DFT results

CCd₂Sc₂ (space group R3̄m, No. 166) by HSE06 => calculated band gap 0.00 eV
CdLi₂SeSiTe₃ (space group Cm, No. 8) by r2SCAN+rVV10+SOC (remark: doubtful) => hole eff. mass (directional harmonic avg.) 0.714 mₑ
cubic CaO₃Ti by HSE06 => cell volume per atom 11.3 A^3/atom [measured: CaO3Ti (Pnma): volume 11.17 Å³/atom (diffraction)]
Sr2Ag2AsPO8 (space group Amm2), -1% uniaxial strain along [010] by r²SCAN => softest optical mode frequency at q = 0 (negative if unstable) 33.29 cm^-1, mean high-frequency relative permittivity 3.303, long-wavelength refractive index n∞ averaged over polarisation directions 1.817
CNbSiTi (space group P6̄m2, No. 187) by PBEsol => cell volume per atom 13.1 A^3/atom
Au₃BLa (space group Pm3̄m, No. 221) by HSE06 => cell volume per atom 19.1 A^3/atom
Mo2VRh (space group P4/mmm), on the lattice of Ta2VRh by HSE06 => electronic DOS in a window of about ±0.2 eV centered on the Fermi energy 0.845 states/eV per atom, Fermi velocity averaged over the Fermi surface 3.596 10⁵ m/s
As₂F₂O₆Zr (space group P3̄m1, No. 164) by r2SCAN+D3(BJ) => mass density 3.826 g/cm³, nearest-neighbor distance averaged over all atoms 1.697 angstrom, lattice parameter a 5.688 angstrom, lattice parameter c 5.810 angstrom, As-site bond length averaged over the 4 nearest neighbours 1.663 angstrom